We ran r2SCAN on CdIrF6 (R-3, No. 148) (remark: the magnetic order is undecided) and found that its maximum on-site magnetic moment is 0.52 Bohr magnetons, its saturation magnetization is 0.10 T and its lowest energy among non-FM spin configurations, referenced to FM is 0.0 meV per magnetic atom. We ran r2SCAN+U on CoRhCl6 (C2, No. 5) and found that its maximum on-site magnetic moment is 2.60 Bohr magnetons, its saturation magnetization is 0.13 T, its Fermi-level spin polarization magnitude is 98 % and its lowest energy among non-FM spin configurations, referenced to FM is -16 meV per magnetic atom. When Na2NiVF7 (Imma, No. 74) is calculated with r2SCAN (remark: the magnetic order is undecided), the maximum on-site magnetic moment is 1.70 Bohr magnetons, the saturation magnetization is 0.00 T and the lowest energy among non-FM spin configurations, referenced to FM is -20 meV per magnetic atom. When Y2Mn2O5 (C2/m) is calculated with r2SCAN+U, the maximum on-site magnetic moment is 4.11 Bohr magnetons, the saturation magnetization is 0.00 T and the lowest energy among non-FM spin configurations, referenced to FM is -18 meV per magnetic atom. When CrVMo2O6 (R3) is calculated with r2SCAN+U+rVV10 (remark: the magnetic order is undecided), the maximum on-site magnetic moment is 2.44 Bohr magnetons, the saturation magnetization is 0.00 T and the lowest energy among non-FM spin configurations, referenced to FM is -158.6 meV per magnetic atom. When Tl4TbTe5 (P3m1, No. 156) is calculated with r2SCAN+rVV10 (remark: 4f moments left out; the magnetic order is undecided), the maximum on-site magnetic moment is 0.11 Bohr magnetons, the saturation magnetization is 0.02 T, the Fermi-level spin polarization magnitude is 21 % and the lowest energy among non-FM spin configurations, referenced to FM is 3 meV per magnetic atom. We ran r2SCAN on chalcopyrite CuFeS2 and found that its maximum on-site magnetic moment is 3.36 Bohr magnetons, its saturation magnetization is 0.00 T and its lowest energy among non-FM spin configurations, referenced to FM is -392 meV per magnetic atom. When it is measured, the ordered moment is 3.57 μB (chalcopyrite, tetragonal, for Fe, 4.2 K, powder neutron diffraction). When CoF3 (I41/amd) is calculated with r2SCAN+U, the maximum on-site magnetic moment is 3.15 Bohr magnetons, the saturation magnetization is 0.00 T and the lowest energy among non-FM spin configurations, referenced to FM is -100.8 meV per magnetic atom. When CoF3 (rhombohedral VF3 type, R-3c) is measured, the ordered moment is 4.4 μB (for Co, neutron diffraction). When ZrCuAl (R-3m, No. 166) is calculated with r2SCAN, the maximum on-site magnetic moment is 0.63 Bohr magnetons, the saturation magnetization is 0.23 T, the Fermi-level spin polarization magnitude is 1 % and the lowest energy among non-FM spin configurations, referenced to FM is 17 meV per magnetic atom. We ran PBE on Mg3NiO4 (Pm-3m, No. 221) and found that its maximum on-site magnetic moment is 1.34 Bohr magnetons, its saturation magnetization is 0.00 T and its lowest energy among non-FM spin configurations, referenced to FM is -339 meV per magnetic atom. When Ni2Fe3F12 (C2/m, No. 12) is calculated with r2SCAN+U (remark: the magnetic order is undecided), the maximum on-site magnetic moment is 4.00 Bohr magnetons, the saturation magnetization is 0.57 T and the lowest energy among non-FM spin configurations, referenced to FM is -35.6 meV per magnetic atom. We ran r2SCAN on K2RhTl (Fm-3m, No. 225) and found that its maximum on-site magnetic moment is 0.91 Bohr magnetons, its saturation magnetization is 0.00 T, its Fermi-level spin polarization magnitude is 0.0 % and its lowest energy among non-FM spin configurations, referenced to FM is -4.2 meV per magnetic atom.